Formula; Space group; System; Method; Remark; Result; experiment
BeAg2TiSe4; I-42m; -; PBEsol; -; lowest zone-centre optic mode frequency (negative when imaginary) 40.10 1/cm; -
In4P3Sb; R3m; -; PET-OMat-S (machine-learned potential); without LO-TO splitting; top zone-centre optical mode 303 1/cm; -
Mg2Zn3O5; I-4m2; -; PET-OMAD-S+D3(BJ) (machine-learned potential); without LO-TO splitting; top zone-centre optical mode 620 1/cm; -
Zr4InGa; I422; -; PBEsol; without LO-TO splitting; top zone-centre optical mode 242 1/cm; -
AlGa3S6; P1; -; PET-OMAD-S (machine-learned potential); -; average volume per atom 21.3 A^3/atom; -
stannite Cu2CdSnSe4; -; -; SOGGA; -; average volume per atom 23.8 A^3/atom; volume = 24.26 Å³/atom (diffraction)
TiCuAl; Imma; -; r2SCAN; -; "average DOS within approximately ±0.2 eV of the Fermi level 0.480 states/eV per atom; spin polarisation near the Fermi level 8.89 %; maximum local spin moment 1.070 μ_B; Drude ħω_p (rms average over x, y and z) 3.788 eV; orientation-averaged ρλ product 14.87 10⁻¹⁶ Ω m²"; -
Mg2Cd3HgSe6; P3m1; -; r2SCAN; -; "lowest zone-centre optic mode frequency (negative when imaginary) 18.42 1/cm; average lattice thermal conductivity at 300 K 2.348 W/m·K; in-plane (⊥ c) lattice thermal conductivity at 300 K 2.953 W/m·K; directionally averaged lattice thermal conductivity at 300 K without isotope scattering 2.403 W/m·K"; -
FrYSe2; R-3m; +1.6% uniaxial strain along [11-20]; LDA; -; calculated Eg^dir 1.874 eV; -
Y2Se2Te; P-3m1; using the Y2S2Te cell parameters; r2SCAN; -; lowest zone-centre optic mode frequency (negative when imaginary) 87.89 1/cm; -
YCu4Zn2; I4/mmm; -; HSE06; -; "average DOS within approximately ±0.2 eV of the Fermi level 0.398 states/eV per atom; isotropic shear modulus μ (Hill approximation) 35.21 GPa; Hill-averaged Young's modulus 94.12 GPa; second-order elastic constant C11 147.0 GPa; second-order elastic constant C12 86.91 GPa; second-order elastic constant C13 54.01 GPa"; -
h-BN; P63/mmc; +1% uniaxial deformation along [11-20], cell otherwise fixed; r²SCAN+rVV10; -; "mean NN distance 1.448 Å; shortest N–neighbor distance in the first coordination shell 1.448 Å; longest N–X distance (X = first-shell neighbor) 1.454 Å"; -